First-principles data

Formula	Symmetry	experimental value	Theory	Volume per atom [Å3/atom]
LiTi2O4	Imm2	LiTi2O4 (Fd-3m): volume 10.55 Å³/atom (diffraction)	DFT (r2SCAN)	9.9
WCoSn	F-43m	-	DFT (r2SCAN)	16.8
Ag2SnTeSe2	Cmc2_1	-	HSE06+D3	28.3
Na2TaN2	P-3m1	-	DFT (PBEsol)	15.0